Relaxed structures from a DFT study of Ti on Al's site in Y3Al5O12 (Ia-3d)

They can include metastable forms and reference structures, such as a clean host or a free molecule. Learned potentials proposed many of the starting structures, and made any amorphous part.

A periodic cell (Al19O48TiY12, charge -3, atomic moments summing to 1.7 μB), relaxed in r2SCAN with forces of up to 0.20 eV/Å left:
80
Lattice="6.0052 6.0052 -6.0052 6.0052 6.0052 6.0052 6.0052 -6.0052 -6.0052" pbc="T T T"
O 11.552 0.656 -10.123
Al 10.485 -0.014 -8.943
O 13.245 2.409 -8.593
O 9.35 1.211 -8.373
Al 12.011 3.014 -7.517
O 8.461 3.375 -7.227
O 7.794 -0.395 -6.615
O 6.701 -4.105 -6.474
O 11.405 1.786 -6.406
O 12.583 4.224 -6.377
Y 15.117 4.53 -6.09
Al 9.016 -1.51 -6.006
Al 6.012 0.001 -6.01
Al 12.01 0.007 -6.009
Y 8.996 1.491 -5.997
Al 9.072 4.482 -6.013
Al 12.015 6.006 -6.002
O 6.662 1.749 -5.63
O 10.225 -0.369 -5.43
O 13.772 6.381 -5.364
O 7.888 5.538 -5.326
O 8.415 -2.588 -4.77
O 14.427 2.641 -4.792
O 9.644 3.341 -4.799
Y 6.07 -3.107 -4.52
Al 6.025 2.881 -4.451
Y 12.024 2.993 -4.524
O 12.387 0.651 -4.267
O 6.376 -0.578 -4.219
O 11.62 5.404 -4.223
O 8.647 1.214 -3.592
O 9.425 7.24 -3.6
O 15.372 4.787 -3.54
O 7.228 3.555 -3.365
O 13.23 8.42 -3.363
O 4.81 2.332 -3.305
Y 7.496 6.075 -3.082
Al 3.001 -2.996 -3.002
Y 4.531 -0.013 -2.977
Al 7.52 -0.003 -3.011
Al 3.01 3.006 -3.005
Al 9.012 3 -3.001
Al 10.506 6.008 -2.995
Y 13.501 6.023 -3.015
Y 10.525 -0.086 -2.931
O 13.217 3.639 -2.673
O 4.794 -2.403 -2.64
O 10.794 2.456 -2.644
O 2.647 1.226 -2.453
O 8.59 -1.245 -2.42
O 9.376 4.794 -2.41
O 6.414 0.595 -1.775
O 5.636 5.377 -1.759
O 11.643 6.577 -1.784
Y 5.996 3.024 -1.478
Al 12.004 3.066 -1.53
Y 11.936 9.141 -1.465
O 9.592 8.591 -1.25
O 8.353 2.689 -1.201
O 3.599 3.365 -1.21
O 10.078 0.531 -0.711
O 4.237 -0.361 -0.624
O 7.799 6.377 -0.581
O 11.384 4.239 -0.371
Ti 11.945 11.924 -0.071
Al 8.91 1.551 0.019
Y 9.035 4.527 -0.013
Al 9.007 7.524 -0.004
Y 2.907 1.49 0.065
O 5.437 1.79 0.372
O 6.607 4.231 0.406
O 11.258 10.027 0.546
O 10.237 6.411 0.599
O 9.566 2.642 1.223
Al 6.009 2.997 1.52
O 8.696 4.81 2.341
O 4.763 3.59 2.584
Al 7.558 6.04 2.881
Al 3.001 2.999 2.998
O 6.52 5.326 4.036

A periodic cell (Al19O48TiY12, charge -2, atomic moments summing to 1 μB), relaxed in r2SCAN with forces of up to 0.16 eV/Å left:
80
Lattice="6.0052 6.0052 -6.0052 6.0052 6.0052 6.0052 6.0052 -6.0052 -6.0052" pbc="T T T"
O 11.627 0.684 -10.104
Al 9.019 -2.986 -9.019
Al 10.502 0.004 -8.954
O 13.224 2.387 -8.649
O 9.361 1.223 -8.378
Al 12.015 3.004 -7.525
O 8.46 3.395 -7.215
O 7.789 -0.393 -6.609
O 6.719 -4.107 -6.399
O 11.406 1.784 -6.41
O 12.589 4.216 -6.387
Y 15.098 4.524 -6.097
Al 9.006 -1.514 -5.999
Al 12.001 0.005 -6.001
Y 8.997 1.5 -5.994
Al 9.06 4.5 -5.995
Al 12.023 5.999 -6.002
O 6.66 1.759 -5.625
O 10.218 -0.376 -5.425
O 13.77 6.386 -5.364
O 7.898 5.615 -5.31
O 8.395 -2.641 -4.791
O 14.429 2.639 -4.791
O 9.638 3.356 -4.786
Y 6.002 -3.044 -4.515
Y 12.024 2.995 -4.52
Al 6.025 2.892 -4.447
O 12.392 0.657 -4.272
O 6.371 -0.588 -4.223
O 11.619 5.406 -4.225
O 8.645 1.218 -3.59
O 9.37 7.217 -3.62
O 15.382 4.801 -3.54
O 7.231 3.576 -3.357
O 13.231 8.423 -3.361
O 4.814 2.336 -3.298
Al 2.993 -2.989 -2.988
Y 4.534 0 -2.983
Al 7.517 0.001 -3.013
Al 9.023 2.992 -2.994
Y 7.499 6.006 -3.012
Al 10.499 6.012 -3.004
Y 13.504 6.027 -3.01
Y 10.529 -0.085 -2.919
O 13.225 3.629 -2.657
O 4.796 -2.391 -2.644
O 10.806 2.446 -2.625
O 8.584 -1.251 -2.436
O 2.65 1.232 -2.437
O 9.373 4.793 -2.4
O 6.411 0.601 -1.776
O 5.645 5.371 -1.763
O 11.633 6.576 -1.787
Y 6.008 3.016 -1.472
Al 12.022 3.046 -1.508
Y 11.938 9.154 -1.457
O 9.576 8.587 -1.26
O 8.358 2.689 -1.196
O 3.608 3.366 -1.208
O 10.093 0.527 -0.679
O 4.236 -0.354 -0.626
O 7.797 6.369 -0.597
O 11.38 4.229 -0.357
Ti 11.948 11.907 -0.074
Y 2.984 1.498 -0.007
Al 8.914 1.554 0.029
Y 9.026 4.526 -0.005
Al 12.015 6.017 -0.012
Al 9.006 7.521 -0.006
O 5.42 1.789 0.37
O 6.609 4.229 0.405
O 10.234 6.407 0.601
O 11.254 10.052 0.563
O 9.584 2.65 1.231
Al 6.009 2.997 1.522
O 8.703 4.817 2.337
O 4.753 3.577 2.582
Al 7.562 6.046 2.877
Al 2.995 2.992 2.991
O 6.525 5.334 4.032

A periodic cell (Al19O48TiY12, charge -2, atomic moments summing to 2.4 μB), relaxed in r2SCAN with forces of up to 0.22 eV/Å left:
80
Lattice="6.0052 6.0052 -6.0052 6.0052 6.0052 6.0052 6.0052 -6.0052 -6.0052" pbc="T T T"
O 11.579 0.676 -10.088
Al 10.482 -0.01 -8.935
O 13.242 2.413 -8.618
O 9.346 1.213 -8.369
Al 12.011 3.006 -7.519
O 8.438 3.378 -7.222
O 7.788 -0.389 -6.613
O 6.723 -4.082 -6.459
O 11.406 1.785 -6.399
O 12.601 4.215 -6.378
Al 9.008 -1.505 -6.004
Al 12.011 0.003 -6.006
Y 8.99 1.491 -6.002
Al 9.075 4.48 -6.01
Y 15.057 4.513 -6.046
O 6.644 1.765 -5.63
O 10.221 -0.368 -5.409
O 13.779 6.376 -5.377
O 7.905 5.566 -5.323
O 8.422 -2.605 -4.772
O 14.423 2.636 -4.796
O 9.646 3.34 -4.797
Y 6.038 -3.062 -4.532
Al 6.008 2.923 -4.467
Y 12.02 2.994 -4.512
O 12.389 0.637 -4.255
O 6.378 -0.589 -4.223
O 11.62 5.407 -4.227
O 8.643 1.212 -3.598
O 15.377 4.792 -3.569
O 9.402 7.237 -3.598
O 7.225 3.574 -3.376
O 13.227 8.413 -3.37
O 4.794 2.356 -3.329
Y 4.515 -0.008 -2.994
Al 7.513 -0.004 -3.008
Y 10.523 -0.042 -2.976
Al 3.004 3.005 -3.004
Al 9.012 3.001 -3.005
Y 7.499 6.04 -3.028
Al 10.505 6.009 -3.001
Y 13.499 6.016 -3.012
O 13.223 3.646 -2.675
O 4.789 -2.407 -2.638
O 10.799 2.427 -2.635
O 8.615 -1.231 -2.414
O 2.638 1.219 -2.437
O 9.38 4.788 -2.413
O 6.402 0.595 -1.778
O 5.627 5.377 -1.751
O 11.64 6.598 -1.789
Y 6.001 3.017 -1.488
Al 12.012 3.072 -1.534
Y 11.977 9.071 -1.48
O 8.373 2.663 -1.216
O 3.596 3.374 -1.214
O 9.594 8.613 -1.237
O 10.105 0.443 -0.689
O 4.244 -0.372 -0.627
O 7.794 6.38 -0.595
O 11.381 4.245 -0.381
Al 6.008 0 0
Y 2.961 1.493 0.031
Al 8.942 1.531 0.003
Y 9.027 4.517 -0.012
Al 12.012 6.007 -0.004
Al 9.011 7.513 -0.005
O 5.42 1.786 0.372
O 6.609 4.229 0.398
O 11.285 10.072 0.463
O 10.236 6.401 0.601
O 9.58 2.628 1.217
Al 6.007 2.999 1.508
O 8.673 4.792 2.358
O 4.776 3.593 2.607
Al 7.542 6.019 2.92
Al 3.004 3.001 3
Al 9.007 3.003 3.002
O 6.447 5.323 4.067
Ti 5.999 5.993 5.994

A periodic cell (Al39O96TiY24, charge -2, atomic moments summing to 1.1 μB), relaxed in r2SCAN:
160
Lattice="0 0 -12.0104 0 12.0104 0 12.0104 0 0" pbc="T T T"
Al 6.01 0.002 -12.009
Y 3.002 1.504 -12.004
Al 8.938 1.536 -12.006
Y 9.017 4.522 -12.006
Al 6.008 6.011 -12.007
Al 9.009 7.516 -12.004
Al 3.057 10.501 -12.001
O 5.404 1.796 -11.637
O 6.603 4.23 -11.631
O 0.645 7.764 -11.626
O 11.266 10.055 -11.543
O 7.766 0.381 -11.377
O 4.222 5.638 -11.412
O 10.231 6.397 -11.394
O 1.905 11.629 -11.317
O 9.586 2.641 -10.791
O 2.434 3.388 -10.775
O 8.409 8.637 -10.781
O 3.632 9.355 -10.789
Y 0.01 2.982 -10.518
Al 6.004 3.011 -10.506
Al 12.007 8.921 -10.466
Y 6.019 9.009 -10.51
O 0.375 5.398 -10.216
O 6.38 6.613 -10.22
O 5.619 11.402 -10.226
O 11.634 0.693 -10.088
O 3.389 1.234 -9.584
O 8.636 4.796 -9.606
O 2.635 7.215 -9.601
O 9.383 10.798 -9.568
O 7.219 2.408 -9.378
O 4.799 3.621 -9.373
O 1.216 9.582 -9.368
O 10.797 8.352 -9.319
Y 1.502 0.013 -9.002
Al 4.502 -0.001 -9.002
Al 3.015 3.013 -9
Al 9.006 3.003 -9.003
Al 1.506 5.998 -9
Y 4.506 6.009 -9.006
Al 7.506 6.009 -9.003
Y 10.512 5.998 -8.992
Al 3.006 9.002 -9.007
Al 9.014 9.008 -8.999
Y 7.506 12.004 -9.014
Al 10.502 0.004 -8.949
O 1.239 2.428 -8.624
O 10.789 3.608 -8.635
O 4.793 8.402 -8.628
O 7.222 9.61 -8.628
O 9.355 1.22 -8.377
O 2.642 4.795 -8.389
O 8.629 7.22 -8.39
O 3.378 10.787 -8.405
O 5.638 0.598 -7.79
O 6.379 5.404 -7.789
O 0.383 6.599 -7.78
O 11.644 11.379 -7.76
Al 0.002 3.009 -7.514
Y 6.011 3.005 -7.506
Y 0.007 9.012 -7.483
Al 6.008 9.006 -7.502
O 3.625 2.639 -7.217
O 8.405 3.383 -7.217
O 2.406 8.635 -7.213
O 9.611 9.376 -7.208
O 1.799 0.374 -6.614
O 10.228 5.636 -6.605
O 4.224 6.379 -6.605
O 7.792 11.635 -6.598
O 11.402 1.786 -6.4
O 0.601 4.22 -6.375
O 6.607 7.788 -6.376
O 5.405 10.225 -6.375
Al 0.003 0.003 -6.004
Al 6.013 0.004 -6.005
Al 3.015 1.506 -6.012
Y 9.011 1.501 -5.994
Y 3.007 4.505 -6.003
Al 9.012 4.508 -6.003
Al 0.006 6.006 -5.998
Al 6.008 6.005 -6.005
Al 3.009 7.505 -6
Y 9.008 7.507 -6.001
Y 3.021 10.509 -6.008
Al 9.006 10.507 -5.997
O 6.617 1.79 -5.633
O 5.407 4.222 -5.633
O 11.421 7.791 -5.627
O 0.618 10.23 -5.609
O 4.233 0.382 -5.411
O 7.791 5.632 -5.405
O 1.792 6.378 -5.397
O 10.226 11.633 -5.401
O 2.413 2.634 -4.797
O 9.616 3.381 -4.788
O 3.619 8.628 -4.788
O 8.388 9.372 -4.796
Al 6.015 3.008 -4.506
Y 12.007 2.998 -4.509
Al 0.009 9.005 -4.488
Y 6.008 9.006 -4.503
O 0.385 0.645 -4.26
O 11.637 5.414 -4.219
O 5.636 6.606 -4.221
O 6.382 11.419 -4.22
O 2.684 10.8 -3.654
O 8.643 1.228 -3.6
O 3.385 4.796 -3.61
O 9.373 7.213 -3.623
O 4.801 2.408 -3.377
O 7.227 3.616 -3.382
O 1.231 8.41 -3.368
O 10.77 9.581 -3.395
Al 1.543 0.011 -3.094
Y 4.525 0.006 -2.999
Al 7.518 0.008 -3.005
Al 3.008 3.011 -3.01
Al 9.016 3.007 -2.996
Y 1.501 6.023 -3
Al 4.51 6.008 -3.002
Y 7.51 6.006 -3.005
Al 10.511 6.015 -3.001
Al 3.009 9.015 -3
Al 9 8.998 -3.01
Y 10.522 11.974 -2.991
O 1.224 3.637 -2.663
O 10.804 2.431 -2.624
O 7.213 8.387 -2.639
O 4.801 9.612 -2.633
O 2.648 1.221 -2.435
O 9.381 4.799 -2.4
O 3.385 7.223 -2.397
O 8.615 10.772 -2.431
O 0.444 11.313 -1.961
O 6.398 0.615 -1.783
O 5.638 5.404 -1.785
O 11.637 6.61 -1.782
Y 6.005 3.018 -1.501
Al 0.017 3.057 -1.512
Al 6.013 9.005 -1.503
Y 11.984 9.064 -1.475
O 8.367 2.676 -1.213
O 3.612 3.379 -1.224
O 9.575 8.615 -1.242
O 2.437 9.39 -1.213
O 10.093 0.441 -0.692
O 1.788 5.615 -0.609
O 7.794 6.379 -0.592
O 4.245 11.646 -0.625
O 0.721 1.917 -0.391
O 11.384 4.242 -0.368
O 5.414 7.79 -0.374
O 6.607 10.226 -0.377
Al 3.011 4.501 0
Al 0.005 6.009 0.001
Y 2.995 7.505 -0.005
Y 9.027 10.515 -0.032
Ti 11.982 11.957 -0.037

A periodic cell (Al19O48TiY12, charge -2, net moment 1 μB), relaxed in HSE06:
80
Lattice="6.0052 6.0052 -6.0052 6.0052 6.0052 6.0052 6.0052 -6.0052 -6.0052" pbc="T T T"
O 11.63 0.695 -10.084
Al 9.018 -2.986 -9.019
Al 8.997 3.015 -8.994
Al 10.502 0.008 -8.947
O 13.222 2.392 -8.649
O 9.352 1.219 -8.371
Al 12.013 3.004 -7.522
O 8.459 3.389 -7.209
O 7.79 -0.391 -6.609
O 6.728 -4.083 -6.396
O 11.406 1.785 -6.404
O 12.589 4.211 -6.379
Y 15.113 4.519 -6.109
Al 9.007 -1.512 -6.001
Al 12.001 0.005 -5.996
Y 8.993 1.498 -5.996
Al 9.064 4.498 -5.993
Al 12.024 5.997 -6.002
O 6.658 1.765 -5.634
O 10.214 -0.369 -5.425
O 13.775 6.376 -5.364
O 7.917 5.62 -5.303
O 8.4 -2.64 -4.792
O 14.429 2.645 -4.796
O 9.643 3.345 -4.79
Y 6.001 -3.042 -4.517
Al 6.02 2.898 -4.453
Y 12.023 2.991 -4.516
O 12.383 0.655 -4.261
O 6.365 -0.585 -4.22
O 11.62 5.405 -4.223
O 8.65 1.214 -3.589
O 9.37 7.216 -3.615
O 15.384 4.805 -3.54
O 7.227 3.573 -3.356
O 13.226 8.423 -3.357
O 4.816 2.336 -3.297
Y 4.529 0 -2.984
Al 7.514 0.002 -3.013
Al 9.023 2.992 -2.993
Y 7.502 6.008 -3.013
Al 10.501 6.011 -3.003
Y 13.505 6.024 -3.013
Y 10.523 -0.098 -2.91
O 13.224 3.638 -2.667
O 4.798 -2.395 -2.647
O 10.811 2.45 -2.627
O 8.582 -1.251 -2.437
O 2.65 1.226 -2.439
O 9.369 4.797 -2.401
O 6.406 0.6 -1.778
O 5.65 5.37 -1.763
O 11.64 6.576 -1.793
Y 6.009 3.018 -1.475
Al 12.026 3.056 -1.511
Y 11.921 9.158 -1.468
O 9.574 8.585 -1.259
O 8.355 2.693 -1.192
O 3.607 3.362 -1.205
O 10.084 0.504 -0.689
O 4.236 -0.352 -0.629
O 7.799 6.365 -0.594
O 11.377 4.231 -0.355
Ti 11.964 11.941 -0.052
Y 2.982 1.498 -0.003
Al 8.918 1.546 0.021
Y 9.029 4.526 0
Al 12.014 6.019 -0.012
Al 9.005 7.518 -0.003
O 5.422 1.79 0.363
O 6.609 4.227 0.401
O 11.264 10.046 0.532
O 10.233 6.405 0.6
O 9.58 2.648 1.225
Al 6.01 2.996 1.516
O 8.703 4.817 2.338
O 4.753 3.574 2.578
Al 7.554 6.037 2.888
Al 2.995 2.992 2.99
O 6.506 5.322 4.034

A periodic cell (Al19O48TiY12, charge -3, net moment 2 μB), relaxed in HSE06:
80
Lattice="6.0052 6.0052 -6.0052 6.0052 6.0052 6.0052 6.0052 -6.0052 -6.0052" pbc="T T T"
O 11.554 0.66 -10.115
Al 10.486 -0.014 -8.937
O 13.246 2.407 -8.59
O 9.344 1.206 -8.368
Al 12.009 3.017 -7.516
O 8.464 3.373 -7.225
O 7.796 -0.394 -6.614
O 6.703 -4.1 -6.478
O 11.406 1.789 -6.405
O 12.579 4.221 -6.37
Y 15.125 4.524 -6.102
Al 9.02 -1.508 -6.007
Al 6.014 0.001 -6.008
Al 12.013 0.008 -6.009
Y 8.994 1.492 -6.001
Al 9.075 4.481 -6.012
Al 12.014 6.007 -6
O 6.663 1.759 -5.64
O 10.223 -0.361 -5.434
O 13.779 6.37 -5.362
O 7.891 5.537 -5.324
O 8.415 -2.582 -4.769
O 14.425 2.649 -4.799
O 9.648 3.334 -4.803
Y 6.082 -3.123 -4.523
Al 6.022 2.886 -4.454
Y 12.021 2.992 -4.522
O 12.377 0.653 -4.258
O 6.37 -0.567 -4.216
O 11.621 5.404 -4.219
O 8.654 1.208 -3.593
O 9.431 7.241 -3.599
O 15.373 4.788 -3.537
O 7.224 3.546 -3.361
O 13.224 8.419 -3.355
O 4.812 2.333 -3.301
Y 7.5 6.086 -3.094
Al 3.003 -2.998 -3.004
Y 4.527 -0.011 -2.975
Al 7.516 0.001 -3.01
Al 3.007 3.004 -3.004
Al 9.01 3.002 -3.002
Al 10.509 6.006 -2.992
Y 13.503 6.02 -3.017
Y 10.521 -0.096 -2.921
O 13.214 3.646 -2.679
O 4.799 -2.407 -2.647
O 10.796 2.46 -2.645
O 2.646 1.222 -2.463
O 8.588 -1.243 -2.42
O 9.369 4.8 -2.412
O 6.409 0.598 -1.775
O 5.645 5.377 -1.763
O 11.652 6.572 -1.786
Y 5.999 3.028 -1.478
Al 12.005 3.072 -1.53
Y 11.924 9.149 -1.47
O 9.594 8.59 -1.25
O 8.353 2.693 -1.198
O 3.598 3.36 -1.205
O 10.077 0.513 -0.712
O 4.234 -0.357 -0.625
O 7.803 6.371 -0.574
O 11.382 4.237 -0.364
Ti 11.95 11.934 -0.063
Al 8.913 1.546 0.015
Y 9.038 4.526 -0.01
Al 9.007 7.521 -0.002
Y 2.894 1.49 0.076
O 5.445 1.793 0.366
O 6.608 4.231 0.403
O 11.262 10.029 0.528
O 10.237 6.409 0.599
O 9.558 2.642 1.219
Al 6.012 2.997 1.516
O 8.698 4.811 2.34
O 4.764 3.592 2.582
Al 7.553 6.034 2.886
Al 3.002 3 2.998
O 6.505 5.32 4.038

A periodic cell (Al19O48TiY12, charge -2, net moment 3 μB), relaxed in HSE06:
80
Lattice="6.0052 6.0052 -6.0052 6.0052 6.0052 6.0052 6.0052 -6.0052 -6.0052" pbc="T T T"
O 11.562 0.675 -10.096
Al 10.486 -0.013 -8.937
O 13.257 2.428 -8.584
O 9.337 1.201 -8.366
Al 12.01 3.017 -7.514
O 8.443 3.37 -7.227
O 7.796 -0.392 -6.611
O 6.718 -4.081 -6.473
O 11.409 1.792 -6.399
O 12.596 4.222 -6.364
Al 9.02 -1.506 -6.007
Al 6.014 -0.009 -5.997
Y 8.997 1.489 -6.014
Al 9.074 4.48 -6.012
Y 15.037 4.512 -6.022
O 6.66 1.763 -5.647
O 10.226 -0.355 -5.418
O 13.78 6.364 -5.362
O 7.907 5.547 -5.316
O 8.437 -2.574 -4.756
O 14.414 2.648 -4.797
O 9.65 3.327 -4.808
Y 6.09 -3.115 -4.524
Al 6 2.914 -4.48
Y 12.011 2.999 -4.515
O 12.37 0.651 -4.252
O 6.378 -0.572 -4.207
O 11.621 5.406 -4.219
O 8.655 1.209 -3.604
O 15.375 4.785 -3.565
O 9.437 7.254 -3.579
O 7.21 3.551 -3.378
O 13.223 8.409 -3.354
O 4.801 2.348 -3.32
Y 7.506 6.094 -3.082
Y 4.518 -0.01 -2.981
Al 7.522 -0.002 -3
Y 10.515 -0.022 -3.006
Al 3.001 2.992 -2.994
Al 8.999 3.012 -3.007
Al 10.509 6.008 -2.99
Y 13.501 6.006 -3.011
O 13.212 3.651 -2.684
O 4.797 -2.411 -2.645
O 10.794 2.436 -2.643
O 2.63 1.206 -2.456
O 8.642 -1.22 -2.4
O 9.372 4.797 -2.415
O 6.406 0.598 -1.775
O 5.642 5.375 -1.762
O 11.655 6.595 -1.784
Y 6 3.025 -1.486
Al 12.007 3.075 -1.531
Y 11.998 9.053 -1.481
O 8.365 2.677 -1.208
O 3.596 3.363 -1.208
O 9.611 8.642 -1.227
O 10.064 0.417 -0.733
O 4.237 -0.363 -0.627
O 7.81 6.38 -0.578
O 11.379 4.239 -0.369
Al 5.998 0.012 0.006
Al 8.937 1.521 -0.007
Y 9.036 4.52 -0.01
Al 6.018 6.014 -0.013
Al 9.017 7.526 -0.005
Ti 11.98 11.967 -0.037
Y 2.908 1.495 0.085
O 5.436 1.802 0.373
O 6.607 4.231 0.401
O 11.25 10.026 0.431
O 10.238 6.408 0.599
O 9.562 2.625 1.204
Al 6.007 3.007 1.521
O 8.683 4.8 2.351
O 4.785 3.612 2.635
Al 7.529 6.009 2.914
Al 3.009 3.009 3.007
Al 9.019 3 2.99
O 6.416 5.289 4.03

A periodic cell (Al19O48TiY12, charge -2, net moment 1 μB), relaxed in HSE06 with forces of up to 0.12 eV/Å left:
80
Lattice="6.0052 6.0052 -6.0052 6.0052 6.0052 6.0052 6.0052 -6.0052 -6.0052" pbc="T T T"
O 11.527 0.688 -10.054
Al 10.47 -0.023 -8.906
O 13.263 2.432 -8.585
O 9.322 1.195 -8.352
Al 12.009 3.013 -7.52
O 8.436 3.365 -7.227
O 7.791 -0.396 -6.611
O 6.743 -4.034 -6.512
O 11.409 1.783 -6.407
O 12.602 4.217 -6.366
Ti 6.042 -5.962 -5.971
Al 9.016 -1.512 -6.006
Al 6.007 -0.009 -5.996
Y 8.991 1.486 -6.01
Al 9.1 4.465 -6.021
Y 15.037 4.512 -6.015
O 6.651 1.771 -5.651
O 10.22 -0.357 -5.411
O 13.784 6.363 -5.372
O 7.941 5.511 -5.302
O 8.44 -2.578 -4.752
O 14.413 2.647 -4.8
O 9.663 3.314 -4.812
Y 6.097 -3.13 -4.531
Al 5.991 2.936 -4.492
Y 12.01 2.987 -4.529
O 6.376 -0.571 -4.212
O 12.369 0.64 -4.244
O 11.617 5.406 -4.224
O 8.653 1.208 -3.605
O 15.372 4.784 -3.568
O 9.436 7.258 -3.573
O 7.205 3.555 -3.381
O 13.222 8.407 -3.357
O 4.794 2.358 -3.332
Y 7.498 6.106 -3.084
Y 4.515 -0.013 -2.985
Al 7.519 -0.004 -3.003
Y 10.514 -0.013 -3
Al 2.995 2.989 -2.992
Al 8.995 3.015 -3.014
Al 10.505 6.008 -2.994
Y 13.497 6.008 -3.022
O 13.206 3.664 -2.704
O 4.793 -2.413 -2.646
O 10.795 2.434 -2.649
O 2.628 1.201 -2.457
O 8.645 -1.214 -2.399
O 9.369 4.796 -2.418
O 6.403 0.6 -1.781
O 11.655 6.598 -1.789
O 5.636 5.36 -1.749
Y 5.998 3.019 -1.49
Al 11.999 3.106 -1.548
Y 12.006 9.045 -1.488
O 8.374 2.669 -1.216
O 3.593 3.362 -1.211
O 9.611 8.643 -1.221
O 10.091 0.391 -0.716
O 4.246 -0.369 -0.641
O 7.806 6.376 -0.577
O 11.363 4.251 -0.376
Al 5.997 0.013 -0.001
Al 8.953 1.512 -0.016
Y 9.029 4.512 -0.01
Al 6.02 6.006 -0.01
Al 9.013 7.522 -0.006
Y 2.902 1.487 0.096
O 5.437 1.797 0.372
O 6.609 4.225 0.399
O 11.273 10.062 0.396
O 10.232 6.404 0.6
O 9.564 2.622 1.2
Al 6.006 3.004 1.516
O 8.673 4.792 2.361
O 4.792 3.61 2.638
Al 7.519 5.997 2.936
Al 3.014 3.014 3.013
Al 9.021 2.993 2.987
O 6.391 5.301 4.067

A periodic cell (Al19O48TiY12, charge -2, net moment 1 μB), relaxed in DD-RSH-CAM:
80
Lattice="6.0052 6.0052 -6.0052 6.0052 6.0052 6.0052 6.0052 -6.0052 -6.0052" pbc="T T T"
O 11.634 0.714 -10.045
Al 9.018 -2.986 -9.019
Al 8.998 3.013 -8.993
Al 10.501 0.016 -8.933
O 13.226 2.414 -8.645
O 9.34 1.215 -8.375
Al 12.013 3.004 -7.52
O 8.477 3.387 -7.203
O 7.787 -0.396 -6.591
O 6.739 -4.037 -6.391
O 11.426 1.782 -6.404
O 12.571 4.206 -6.374
Y 15.117 4.513 -6.115
Al 9.006 -1.514 -6.001
Al 12 -0.001 -5.994
Y 8.985 1.495 -5.997
Al 9.076 4.495 -5.987
Al 12.023 5.996 -6.007
O 6.639 1.761 -5.638
O 10.209 -0.366 -5.443
O 13.775 6.372 -5.381
O 7.956 5.623 -5.287
O 8.421 -2.639 -4.789
O 14.442 2.648 -4.798
O 9.638 3.334 -4.792
Y 6.012 -3.028 -4.512
Al 6.011 2.907 -4.467
Y 12.02 2.982 -4.515
O 12.38 0.633 -4.254
O 6.36 -0.572 -4.215
O 11.619 5.423 -4.225
O 8.652 1.211 -3.574
O 9.372 7.219 -3.592
O 15.393 4.81 -3.526
O 7.218 3.557 -3.361
O 13.223 8.437 -3.359
O 4.814 2.353 -3.305
Y 4.523 0.004 -2.982
Al 7.511 0.004 -3.014
Al 9.023 2.993 -2.993
Y 7.506 6.022 -3
Al 10.501 6.009 -3.004
Y 13.506 6.019 -3.023
Y 10.516 -0.111 -2.915
O 4.801 -2.413 -2.65
O 13.224 3.638 -2.676
O 10.818 2.474 -2.623
O 8.577 -1.251 -2.455
O 2.644 1.217 -2.454
O 9.363 4.801 -2.416
O 6.401 0.587 -1.784
O 5.652 5.379 -1.76
O 11.645 6.56 -1.8
Y 6.01 3.022 -1.482
Al 12.031 3.078 -1.512
Y 11.909 9.132 -1.488
O 9.556 8.578 -1.256
O 8.366 2.695 -1.192
O 3.592 3.357 -1.204
O 10.066 0.48 -0.702
O 4.238 -0.353 -0.623
O 7.8 6.361 -0.578
O 11.381 4.239 -0.353
Y 2.989 1.499 0.008
Al 8.921 1.538 0.008
Y 9.03 4.521 0.004
Al 12.009 6.018 -0.012
Al 9.001 7.515 0.001
Ti 11.995 11.991 -0.016
O 5.434 1.792 0.355
O 6.595 4.221 0.397
O 11.288 10.04 0.482
O 10.227 6.402 0.587
O 9.564 2.642 1.216
Al 6.01 2.993 1.508
O 8.702 4.815 2.354
O 4.754 3.552 2.571
Al 7.543 6.02 2.903
Al 2.994 2.992 2.99
O 6.478 5.313 4.036

A periodic cell (Al19O48TiY12, charge -3, net moment 2 μB), relaxed in DD-RSH-CAM:
80
Lattice="6.0052 6.0052 -6.0052 6.0052 6.0052 6.0052 6.0052 -6.0052 -6.0052" pbc="T T T"
O 11.555 0.687 -10.072
Al 10.484 -0.005 -8.922
O 13.25 2.429 -8.582
O 9.33 1.203 -8.371
Al 12.006 3.015 -7.513
O 8.487 3.373 -7.22
O 7.794 -0.395 -6.596
O 6.713 -4.062 -6.471
O 11.422 1.787 -6.402
O 12.559 4.215 -6.365
Y 15.12 4.517 -6.109
Al 9.019 -1.508 -6.01
Al 6.009 0 -6.007
Y 8.986 1.49 -6.002
Al 9.089 4.479 -6.008
O 6.644 1.76 -5.649
O 10.218 -0.358 -5.454
O 13.778 6.362 -5.377
O 7.935 5.542 -5.307
O 8.435 -2.578 -4.766
O 14.439 2.655 -4.804
O 9.645 3.323 -4.805
Y 6.098 -3.115 -4.517
Al 6.013 2.895 -4.469
Y 12.017 2.982 -4.519
O 12.371 0.634 -4.252
O 6.366 -0.543 -4.214
O 11.62 5.419 -4.221
O 8.66 1.204 -3.579
O 9.437 7.244 -3.578
O 15.38 4.792 -3.518
O 7.218 3.522 -3.368
O 13.218 8.433 -3.353
O 4.811 2.351 -3.31
Y 7.503 6.105 -3.092
Al 3.004 -3 -3.004
Y 4.522 -0.006 -2.975
Al 7.515 0.005 -3.013
Al 3.006 3.004 -3.003
Al 9.01 3.003 -3.002
Al 10.508 6.002 -2.994
Y 13.503 6.012 -3.025
Y 10.518 -0.107 -2.918
O 4.804 -2.424 -2.653
O 13.213 3.643 -2.687
O 10.802 2.485 -2.639
O 2.64 1.216 -2.487
O 8.583 -1.243 -2.436
O 9.361 4.805 -2.428
O 6.405 0.583 -1.781
O 5.648 5.384 -1.762
O 11.656 6.551 -1.793
Y 6.002 3.031 -1.485
Al 12.011 3.09 -1.529
Y 11.915 9.123 -1.488
O 8.363 2.694 -1.199
O 3.582 3.352 -1.2
O 9.579 8.584 -1.247
O 10.053 0.487 -0.718
O 4.237 -0.355 -0.621
O 7.802 6.367 -0.551
O 11.387 4.24 -0.358
Al 6.007 0.001 0.001
Al 8.911 1.537 0.005
Y 9.039 4.521 -0.007
Al 6.007 6.008 -0.002
Al 9.003 7.518 0.002
Ti 11.98 11.974 -0.029
Y 2.898 1.491 0.094
O 5.464 1.793 0.359
O 6.593 4.225 0.399
O 11.283 10.029 0.485
O 10.232 6.407 0.584
O 9.532 2.636 1.213
Al 6.013 2.994 1.509
O 8.7 4.81 2.352
O 4.764 3.572 2.574
Al 7.544 6.019 2.894
Al 3.003 3.001 3
O 6.484 5.306 4.031
